| compound | symmetry | case | theory | remark | result | experimental value |
|---|---|---|---|---|---|---|
| NaCu3S2 | P-42m | - | PBEsol | - | formation energy from the elements -0.34 eV per atom | - |
| MnMo2O6 | P42/mnm | - | r²SCAN+U | - | largest atomic magnetic moment 4.01 μ_B; spontaneous magnetization 0.79 T; magnitude of the spin polarization at the Fermi level 100 %; E(lowest non-FM order) − E(FM) 16 meV per magnetic atom | - |
| YHSe | P-6m2 | - | r²SCAN | - | high-frequency dielectric constant ε_∞ (r2SCAN) 7.81 | - |
| Ba3La2Co3Te4 | R-3m | - | r²SCAN | - | average volume per atom 33.6 Å³/atom | - |
| BiPt2Te3 | P-3m1 | - | r²SCAN+rVV10 | - | ρ 10.71 g/cm^3; energy relative to competing phases 4 meV per atom; atomization energy per atom 4.11 eV per atom; D(E_F) 0.40 per eV per atom | - |
| SeO2 | P1 | - | r²SCAN+rVV10 | - | average volume per atom 16.7 Å³/atom | SeO2 (P42/mbc): volume = 14.65 Å³/atom (173 K, diffraction) |
| K2CrCl4 | P-1 | - | r²SCAN+rVV10 | - | largest atomic magnetic moment 3.40 μ_B; spontaneous magnetization 0.00 T; E(lowest non-FM order) − E(FM) -3 meV per magnetic atom | - |
| MgVNi2Sb2 | I-42d | - | PBE | - | average volume per atom 17.8 Å³/atom | - |
| Tm2Au | Pnma | - | r²SCAN | - | ρ 11.97 g/cm^3; D(E_F) 0.70 per eV per atom | - |
| MgGa2Te4 | I-4 | - | r²SCAN | - | ρ 4.89 g/cm^3; energy relative to competing phases -7 meV per atom; atomization energy per atom 2.95 eV per atom | - |
| Cs2KCl3 | Cmcm | - | r²SCAN+rVV10 | - | net magnetic moment μ 0.00 μB per atom | - |
| Sc3SeI7 | P3m1 | - | r²SCAN+rVV10 | - | formation energy from the elements -1.50 eV per atom | - |
| NaSbTeSe | Cc | - | HSE06+D3 | - | average volume per atom 27.7 Å³/atom | - |
| KTlO2 | R-3m | - | AFQMC on cohesion (with the RPA's size correction) | - | AFQMC cohesive energy 3.38 eV per atom; correlation fraction of the cohesive energy (E_coh^corr/E_coh) 60 % | - |
| Mn2O5 | Cmmm | - | r²SCAN+U | the magnetic order is undecided | largest atomic magnetic moment 2.22 μ_B; spontaneous magnetization 0.00 T; magnitude of the spin polarization at the Fermi level 0.0 %; E(lowest non-FM order) − E(FM) -39 meV per magnetic atom | - |
| YMgAl | R-3m | - | r²SCAN | - | ρ 3.41 g/cm^3; atomization energy per atom 3.47 eV per atom; D(E_F) 0.658 per eV per atom | - |
| PdSb2O6 | P42/mnm | - | r²SCAN | - | ρ 6.89 g/cm^3; energy relative to competing phases -3 meV per atom; atomization energy per atom 4.15 eV per atom | - |
| LaCoAlCmO6 | Pm | - | r²SCAN+U | - | formation energy from the elements -3.05 eV per atom | - |
| TiP-type HfP | P63/mmc | - | r²SCAN | - | shear elastic modulus 90.4 GPa; tensile modulus 226 GPa | - |
| GaSbO4 | P2/c | NSP calculation | r²SCAN+rVV10 | - | ρ 6.74 g/cm^3; atomization energy per atom 4.73 eV per atom | GaSbO4 (tetragonal, P42/mnm): density = 6.54 g/cm³ (powder, experimental density) |
| CaBePH | P3m1 | - | r²SCAN | - | average volume per atom 13.5 Å³/atom | - |
| Ti(N3)Cl3 | P-1 | - | HSE06 | - | calculated E_g (direct) 3.61 eV | - |
| NbCoNi | Imma | - | r²SCAN | - | net magnetic moment μ 0.78 μB per atom | - |
| CoBr2 | Pnnm | - | PBE, unrelaxed | - | average altermagnetic spin splitting (PBE) 0.050 eV; maximum altermagnetic spin splitting (PBE) 0.43 eV; largest PBE site magnetic moment 2.36 μ_B | - |